AM05 predicts that KScTe2 (R-3m) has an electron effective mass m* of 0.62 mₑ.
DFT-r2SCAN predicts that Ag5Ni4 (I4/mmm) has a net magnetization of 0.3 Bohr magnetons per atom.
DFT-r2SCAN predicts that CoCuNi4Al8 (P2/m) has a mean atomic volume of 13 Å^3/atom.
PET-MAD-S 1.6 (machine-learned potential) gives SrAu2SiS4 (I222) a heat of formation of -1.0 eV/atom.
DFT-PBEsol gives cuprous hexafluoroantimonate (CuSbF6) (Fm-3m) a D(E) averaged from about 0.2 eV below to about 0.2 eV above E_F of 0.311 states/eV per atom, a spin polarization P close to the Fermi level of -60.41 % and a largest local spin magnetic moment μ_spin of 0.136 μ_B.
r²SCAN+rVV10 gives tantalum disulphide (TaS2) (Fmm2) (orthorhombic Fmm2 starting geometry) a heat of formation of -1.3 eV/atom. In the lab, TaS2 (hexagonal) shows a formation enthalpy of -354 kJ/mol (298 K).
DFT-r2SCAN predicts that TiCrIr6 (P-6m2) has a D(E) averaged from about 0.2 eV below to about 0.2 eV above E_F of 0.495 states/eV per atom, a G_VRH of 192.2 GPa, a Young's modulus (Voigt–Reuss–Hill average) of 484.6 GPa, a C11 of 616.5 GPa, a C12 of 193.4 GPa and a C13 of 191.0 GPa.
DFT-r2SCAN predicts that Ir7Ni3 (C2/m) (+2.25% biaxial strain in the (001) plane, other dimensions held) has a D(E) averaged from about 0.2 eV below to about 0.2 eV above E_F of 1.039 states/eV per atom, a spin polarization P close to the Fermi level of -13.09 % and a largest local spin magnetic moment μ_spin of 0.829 μ_B.
SCAN gives Mg2PN3 (Cmc21) an electron effective mass m* of 0.40 mₑ.
rVV10 gives C2HgN2 (I-42d) a mean atomic volume of 20 Å^3/atom. Experiment gives C2HgN2 (I-42d) a volume of 20.90 Å³/atom (diffraction).
DFT-PBEsol predicts that LaAuGa2Al4 (P4/mmm) has a bulk modulus K of 91 GPa.
GW (G0W0@r²SCAN) predicts that C8H7ClO2Ru (P-1) has a computed electronic band gap of 5.1 eV.
SevenNet-0+D3(BJ) (machine-learned potential) gives CuAlSiO4 (I-4) a frequency of the lowest Γ-point optical mode (negative values denote imaginary frequencies) of 27.52 cm-1.
HSE12s gives CaVCrB6 (Imm2) ((001) biaxial strain, ε = -0.8%) a D(E) averaged from about 0.2 eV below to about 0.2 eV above E_F of 0.298 states/eV per atom, a strain energy of 1.754 meV/atom and an average in-plane stress (tensile positive) of -3.913 GPa.
DFT (LDA) predicts that HgMn3Se3Te (P3m1) (remark: not the ground state) has a net magnetization of 1.9 Bohr magnetons per atom.
PET-OMat-S (machine-learned potential) gives Mo5S6 (P-31c) a heat of formation of -0.4 eV/atom.
DFT-PBEsol gives HfV3Mo2Ge4 (Amm2) a mean atomic volume of 15 Å^3/atom.
DFT-r2SCAN gives Mg5Ag6Pb (Immm) a D(E) averaged from about 0.4 eV below to about 0.4 eV above E_F of 0.253 states/eV per atom, a G_VRH of 24.00 GPa, a Young's modulus (Voigt–Reuss–Hill average) of 64.31 GPa, a ν_VRH of 0.340, a polycrystalline longitudinal sound velocity of 3.721 km/s and a polycrystalline shear wave velocity of 1.832 km/s.
DFT-HSE06 gives Zr2TiS2Se4 (P3m1) a computed electronic band gap of 0.7 eV.
vdW-DF-C09 gives BaAl4 (I4/mmm) ((001) biaxial strain, ε = +1.5%) a mean atomic volume of 24 Å^3/atom.
DFT-PBEsol gives Sc2TlSe (R3m) a D(E) averaged from about 0.2 eV below to about 0.2 eV above E_F of 0.643 states/eV per atom and an average band velocity magnitude at E_F of 3.494 10⁵ m/s.
DFT-PBEsol gives IrCo (I41/amd) a D(E) averaged from about 0.2 eV below to about 0.2 eV above E_F of 1.234 states/eV per atom, an average band velocity magnitude at E_F of 3.797 10⁵ m/s, a spin polarization P close to the Fermi level of -18.50 % and a largest local spin magnetic moment μ_spin of 0.828 μ_B.
GLLB-SC predicts that Pb6STe5 (C2/m) ((010) biaxial strain, ε = +1%) has an electron effective mass m* of 0.16 mₑ.
vdW-DF2 predicts that NaLiCa2Cl6 (R3) (remark: doubtful: it includes the strain energy of another functional's geometry) has a heat of formation of -2.5 eV/atom.
rVV10 predicts that Fe4IrCuGe2 (P-4m2) has a net magnetization of 1.0 Bohr magnetons per atom.
DFT-r2SCAN gives BaZn2Al (Cmcm) (remark: doubtful: it includes the strain energy of another functional's geometry) a heat of formation of -0.2 eV/atom.
r²SCAN+rVV10 gives C14H12N2O4 (P-1) (under biaxial strain of +1.6% in the (001) plane, other dimensions fixed) (remark: doubtful) a hole eff. mass (directional harmonic avg.) of 3.700 mₑ.
DFT-PBEsol gives RbCuInF6 (P-31c) a net magnetization of 0.1 Bohr magnetons per atom.
DFT-PBEsol gives CuIn4AlTe8 (P-42m) a mean atomic volume of 33 Å^3/atom.
rVV10 predicts that C20H14N2S6 (P21/c) (at a pressure of 4.5 GPa) has a mean atomic volume of 10 Å^3/atom. Experimentally, C20H14N2S6 (P21/c) at ambient pressure has a volume of 12.11 Å³/atom (271 K, diffraction).
HSE06+D3 predicts that NbS3-I (P-1) (+1.6% biaxial strain in the (001) plane) has a cell parameter a of 5.028 Å, a b-axis length of 6.795 Å, a lattice constant c of 9.181 Å, a density of 4.033 g/cm³, an average nearest-neighbor distance of 2.230 Å and a shortest S–neighbor distance in the first coordination shell of 1.990 Å. Measurements on NbS3 (P-1) find a = 4.963, b = 6.73, c = 9.144 Å (single crystal, single-crystal X-ray diffraction, on the paper's own axes). Measurements on unstrained NbS3 (distorted ZrSe3 type, P-1) find a density of 4.143 g/cm³.
PBE0 gives ScAgHfSe4 (Imma) a computed direct band gap of 1.789 eV.